crystal	symmetry	system	functional	remark	result	experiment
Ga2AlN3	Cm, No. 8	+0.75% biaxial strain parallel to (001)	HSE06@PBE	-	calculated E_g (direct) 3.810 eV	Ga2AlN3 (alloy, P63mc): band gap = 4.09 eV (film, photoluminescence peak)
rock-salt ZnO	-	+4.5% biaxial strain parallel to (001)	GLLB-SC	-	calculated E_g (direct) 2.608 eV	unstrained ZnO (wurtzite, P63mc): band gap = 3.2 eV
SrCu2O3	Cmmm, No. 65	under an applied pressure of 4.5 GPa	DFT-r2SCAN	-	lowest Γ-point phonon frequency excluding acoustic modes (imaginary reported as negative) 132.9 1/cm	-
Cd3TeS2	Cmc21, No. 36	+1.2% strain applied along the [100] axis	DFT-r2SCAN	-	E_strained − E_unstrained 0.463 meV atom⁻¹; uniaxial stress (+ tensile, − compressive) 0.532 GPa	-
BaCaHf2O6	I-42m, No. 121	-	HSE06@PBE	-	calculated E_g (direct) 5.942 eV	-
NiAs-type MnSe	-	-	DFT-PBEsol	-	maximum site-projected spin moment 3.799 Bohr magnetons	-
Pb2SnTiO6	P21/c, No. 14	+3% biaxial strain parallel to (001)	DFT-PBEsol	-	distance from Pb to its farthest first-shell neighbor 2.875 Å; lattice strain Δd/d_0 of the (001) planes -2.421 %	-
GeSn4C	Cm, No. 8	-	PET-MAD-S 1.6 (machine-learned potential)	without LO-TO splitting	highest Γ-point phonon frequency 587 1/cm	-
Cs2ZnSeSO6	R-3m	R-3m order with 100% unlike pairs	PBE+D3(BJ)	-	conduction-band effective mass 0.54 m_e	-
MnS2	Pnnm, No. 58	+1.5% uniaxial deformation along [100], cell otherwise fixed	DFT-PBEsol	-	⟨d_NN⟩ 2.214 Å; minimum first-shell coordination distance d_min of S 2.214 Å; distance from S to its farthest first-shell neighbor 2.355 Å	-
GaB2N3	R32, No. 155	-	r²SCAN+D3(BJ)	-	volume 10.8 Å^3/atom	-
TaInS2	P-6m2, No. 187	-	DFT (LDA)	-	DOS within ~0.2 eV of E_F 0.317 states/eV per atom; avg. Fermi velocity v_F 5.069 10⁵ m/s	-
chalcopyrite LiInTe2	I-42d, No. 122	-	DFT-r2SCAN	-	calculated E_g (direct) 1.911 eV	band gap = 1.46 eV (chalcopyrite)
GeSi3O8	Immm	+2.25% shear strain between [010] and [100]	DFT-PBEsol	-	⟨d_NN⟩ 1.776 Å; minimum first-shell coordination distance d_min of Si 1.747 Å; distance from Si to its farthest first-shell neighbor 1.867 Å	-
cubic CdS	F-43m, No. 216	-	DFT-r2SCAN	-	volume 25.3 Å^3/atom	volume = 24.81 Å³/atom (diffraction)
Ti3AlB2	P63/mmc	-	DFT-r2SCAN	-	calculated band-gap energy 0.00 eV	-